First-principles data

Formula  Symmetry  experiment  Theory  ΔE_f [eV/atom]
Ni2KPo2  I4/mmm, tetragonal  -  r²SCAN  -0.23
HgMgAsO4  P-1, triclinic  -  r2SCAN+rVV10  -1.73
Ba2ZrTiS6  I4/m  -  r2SCAN+rVV10  -2.05
ReMo2P3  P-62m, hexagonal  -  r²SCAN  -0.56
lithium aluminum tetrabromide  I-4, tetragonal  -  r²SCAN  -1.46
PtLi2NaH3  P4/mmm, tetragonal  -  r²SCAN  -0.46
HfOsBe2  P4/mmm  -  r²SCAN  -0.20
γ-CuBr  F-43m  formation enthalpy = -104.6 kJ/mol (298 K)  r2SCAN+D4  -0.30
Zn2Mg2La  I4/mmm, tetragonal  -  GGA-PBEsol  -0.21
AgTlSe  Pnma, orthorhombic  formation enthalpy = -74.3 kJ/mol (298 K, EMF)  r2SCAN+rVV10  -0.30
ZrURb2O6  P4mm, tetragonal  -  r²SCAN  -3.07
HgCaGeO4  Cmcm, orthorhombic  -  r²SCAN  -1.92
Hg6PF9Te4  R3, rhombohedral  -  r²SCAN  -1.49
Zn3Hf  Pm-3m, cubic  -  r2SCAN+rVV10  -0.22
NbTaNa2S4  Pmma, orthorhombic  -  r²SCAN  -1.40
Sn3Th3La2C  P63/mcm, hexagonal  -  r2SCAN+rVV10  -0.76